Simulation summary

Sc3InS6 in R3 was studied in r²SCAN, where its energy of formation equals -1.80 eV per atom. Within r2SCAN+rVV10, NiAsSe3 in #12 is found to have an energy of formation of -0.17 eV per atom. HoAsSe in #62 was studied in r²SCAN, where its energy of formation equals -1.66 eV per atom. K2SnBi in Pbcm was studied in r²SCAN, where its energy of formation equals -0.45 eV per atom. ZnCe2 in #15 was studied in r²SCAN, where its energy of formation equals -0.16 eV per atom. YZn8In7Al8O32 in C2/m was studied in r2SCANh, where its energy of formation equals -2.36 eV per atom. Within r²SCAN, Pd3LaSi2 in #12 is found to have an energy of formation of -0.90 eV per atom. TiNb3S6 in P6322 was studied in r²SCAN, where its energy of formation equals -1.47 eV per atom. Within HSE06, Sr5B4TeO14 in P4/mnc is found to have an energy of formation of -2.63 eV per atom. Within HSEsol, Zn4Cd8Mg3SrTe16 in #82 is found to have an energy of formation of -0.68 eV per atom. Within HSE06, Y3TlO6 in #206 is found to have an energy of formation of -2.91 eV per atom. MgCdZn2Se4 in I-42m was studied in HSE06, where its energy of formation equals -0.97 eV per atom. Within r2SCAN+rVV10, SrSb2O4 in #12 is found to have an energy of formation of -2.05 eV per atom. Within r²SCAN, CuPdS2 in Pmna is found to have an energy of formation of -0.35 eV per atom. Within r2SCAN+rVV10, Nb54C in #123 (ISPIN = 1) is found to have an energy of formation of -0.02 eV per atom. Within r²SCAN, Na2CsPS4 in #121 is found to have an energy of formation of -1.09 eV per atom. Within r²SCAN, ordered Mg0.8Zn0.2O in #87 is found to have an energy of formation of -2.71 eV per atom. IrMo2B2 in #58 was studied in r²SCAN, where its energy of formation equals -0.43 eV per atom. BaCdSn3 in I4mm was studied in r²SCAN, where its energy of formation equals -0.40 eV per atom. Within r²SCAN, Ba4O3H2 in #64 is found to have an energy of formation of -2.02 eV per atom. Within PBEsol, Ga3Ta5 in #140 is found to have an energy of formation of -0.30 eV per atom. In experiments on it, the formation enthalpy is -226.4 kJ/mol (powder, direct synthesis calorimetry at 1373 K). Within r²SCAN, Sc5Cu5O13 in #1 is found to have an energy of formation of -2.37 eV per atom. Within r²SCAN, Ga2Ca2O5 in #61 is found to have an energy of formation of -2.64 eV per atom. Within r2SCAN+rVV10, CuY2CsS4 in #63 is found to have an energy of formation of -1.93 eV per atom. Within r²SCAN, Zr4Y3N8 in #12 is found to have an energy of formation of -1.79 eV per atom. Within r2SCAN+rVV10, IrBi24Te23Se24 in #8 is found to have an energy of formation of -0.25 eV per atom. CrGaO3 in #148 was studied in r²SCAN, where its energy of formation equals -2.24 eV per atom. Within r²SCAN, Sc7TaB16 in P6/mmm is found to have an energy of formation of -0.93 eV per atom. Within HSEsol, HgAg2GeTe3S in #8 is found to have an energy of formation of -0.19 eV per atom. Within r2SCAN+rVV10, LaRbSe4 in #125 is found to have an energy of formation of -1.42 eV per atom. Within r2SCANh, Zn8CdMg15Se16S8 in #1 is found to have an energy of formation of -1.31 eV per atom. Sc3CS2 in Immm was studied in r²SCAN, where its energy of formation equals -1.74 eV per atom.